1. C14H8S2 in P21/c, at 8 GPa: HSE06+D3 calculated min. direct gap 2.619 eV, hole conductivity effective mass (directional harmonic mean) 1.189 m0
2. Fe₆Cu₃PdIr₂ in P4/mmm: PBEsol density of electronic states g(E) within roughly 0.4 eV on either side of the Fermi level 0.977 states/eV per atom, DOS spin polarization near EF -21.99 %, largest single-site spin moment (m_max) 2.748 Bohr magnetons
3. WMoO6 in P4/nmm: PET-OMAD-S (machine-learned potential) bulk modulus B0 141 GPa
4. Ta₂MoPd₉ in P4/mmm, biaxially strained by +1.2% in the (001) plane: MVS density of electronic states g(E) within roughly 0.4 eV on either side of the Fermi level 0.669 states/eV per atom, DOS spin polarization near EF 38.78 %, largest single-site spin moment (m_max) 2.746 Bohr magnetons
5. HfAgZn6 in P4/mmm: LDA density of electronic states g(E) within roughly 0.2 eV on either side of the Fermi level 0.302 states/eV per atom
6. SrPbF₆ in R3̄: PBEsol electron effective mass m* 0.65 m0
7. V₂CTe in P6₃/mmc: HSE12s volume 13.5 Å³ per atom
8. Ge₄S₃Te in Amm2: r2SCAN (remark: doubtful: the gap is so narrow that the bands may be inverted) electron effective mass m* 0.19 m0
9. YTaN₂O in P4mm, at p = 10 GPa: HSE06 calculated VBM–CBM gap 1.79 eV [measured: YTaN2O (alloy, Pnma) at ambient pressure: band gap 2.1 eV (diffuse reflectance)]
10. Be₂Mg₃Se₂Te₃ in R3m: PET-OMat-S (machine-learned potential) polycrystalline shear modulus in the Voigt-Reuss-Hill approximation 17.58 GPa, VRH-averaged elastic modulus E 46.45 GPa, stiffness matrix element C11 64.63 GPa, stiffness matrix element C12 29.89 GPa, stiffness matrix element C13 27.79 GPa, stiffness matrix element C33 92.23 GPa
11. TiNi7 in P-6m2, on the lattice of VNi7: mBEEF net spin moment 0.32 Bohr magnetons per atom
12. WSn₃Se₈ in P2/m: rev-vdW-DF2 ⟨dNN⟩ (W site, 6-fold coordination) 2.569 Å
13. K2TiBr4I2 in C2/m, at 6 GPa: PBEsol (remark: doubtful) electron effective mass m* 0.85 m0
14. MnFePt₂Ni₂ in P2: PBEsol E_form -0.09 eV/atom
15. CdBe₃S₃Se in Pmm2: PET-OMat-S (machine-learned potential) bulk modulus B0 75 GPa
16. Li₂Al₂SeS₃ in Amm2, P1 configuration, 50% heteroatomic pairs: SG4 (remark: doubtful: it includes the strain energy of another functional's geometry) E_form -1.02 eV/atom